First-principles data

LiBaLuTeO6 (space group F-43m) by SevenNet-l3i5 (machine-learned potential) (remark: without LO-TO splitting) → highest zone-center phonon frequency 720 cm⁻¹
AlN, +1.6% (10-10) biaxial strain, out-of-plane dimension fixed by PBEsol (remark: without LO-TO splitting) → highest zone-center phonon frequency 689 cm⁻¹ [experiment: AlN (F-43m): highest zone-centre phonon 646 cm⁻¹ (film, infrared spectroscopic ellipsometry)]
Fe7Si4 (space group No. 187) by PET-OMat-S (machine-learned potential) (remark: without LO-TO splitting) → highest zone-center phonon frequency 423 cm⁻¹
ZnHgSSe (space group No. 160) by PET-OMat-S (machine-learned potential) (remark: without LO-TO splitting) → highest zone-center phonon frequency 277 cm⁻¹
ScGaO3 (space group R32) by PBE (remark: without LO-TO splitting) → highest zone-center phonon frequency 625 cm⁻¹
NbAs (space group I41md) by rSCAN (remark: without LO-TO splitting) → highest zone-center phonon frequency 268 cm⁻¹ [experiment: highest zone-centre phonon 268 cm⁻¹ (at room temperature, by Raman spectroscopy, on a single crystal)]
InS (space group No. 58), +3.6% (100) biaxial strain, out-of-plane dimension fixed by MACE-MPA-0 (machine-learned potential) (remark: doubtful: it relaxed to a cell whose proportions differ from the given one's by over 8%; without LO-TO splitting) → highest zone-center phonon frequency 282 cm⁻¹ [experiment: unstrained InS (Pnnm): highest zone-centre phonon 317.6 cm⁻¹ (single crystal, 300 K, Raman scattering)]
InGaNSb (space group No. 160) by r2SCAN (remark: without LO-TO splitting) → highest zone-center phonon frequency 552 cm⁻¹
ordered Ga0.5Al0.5N (space group No. 156), under biaxial strain of -0.8% in the (11-20) plane by PBE (remark: without LO-TO splitting) → highest zone-center phonon frequency 762 cm⁻¹
In2GeSiO7 (space group Cm) by SevenNet-0 (machine-learned potential) (remark: without LO-TO splitting) → highest zone-center phonon frequency 1033 cm⁻¹
ordered In0.5Al0.5P (space group No. 115), under biaxial strain of -1% in the (001) plane by PBEsol (remark: without LO-TO splitting) → highest zone-center phonon frequency 430 cm⁻¹
wurtzite CdSe (space group No. 186), shear strain of +2.25% between the [11-20] and [1-100] directions by bond-order (force field) (remark: without LO-TO splitting) → highest zone-center phonon frequency 229 cm⁻¹